{"compound": "Y(OH)2Br", "space_group": "No. 11", "method": "optB86b-vdW", "mean atomic volume [Å³/atom]": 12.6}
{"compound": "LiAgO2", "space_group": "Pnma", "method": "r2SCAN+rVV10", "mean atomic volume [Å³/atom]": 11.7}
{"compound": "CsAu(IO3)4", "space_group": "No. 5", "method": "r²SCAN", "mean atomic volume [Å³/atom]": 17.9, "measured": "volume 17.16 Å³/atom (293 K, diffraction)"}
{"compound": "CdICl", "space_group": "P3m1", "method": "r2SCAN+rVV10", "mean atomic volume [Å³/atom]": 30.1}
{"compound": "LaPd2Pt2Cd4", "space_group": "No. 139", "method": "GGA-PBEsol", "mean atomic volume [Å³/atom]": 19.2}
{"compound": "ThPtPb", "space_group": "F-43m", "method": "r²SCAN", "mean atomic volume [Å³/atom]": 26.9}
{"compound": "SrCaCu2O4", "space_group": "I4/mmm", "method": "vdW-DF-cx", "mean atomic volume [Å³/atom]": 12.3}
{"compound": "Tl4HgTe3", "space_group": "No. 140", "method": "r2SCAN+rVV10", "mean atomic volume [Å³/atom]": 30.7}
{"compound": "Na2MgSnS4", "space_group": "No. 10", "method": "r²SCAN", "mean atomic volume [Å³/atom]": 20.2}
{"compound": "KNbN2", "space_group": "I-42d", "method": "B3LYP", "mean atomic volume [Å³/atom]": 18.9}
{"compound": "Na3PoTe2", "space_group": "No. 63", "method": "r2SCAN+rVV10", "mean atomic volume [Å³/atom]": 32.5}
{"compound": "CrVO4-type InVO4", "method": "r2SCAN+rVV10", "mean atomic volume [Å³/atom]": 13.3, "measured": "volume 13.53 Å³/atom (diffraction)"}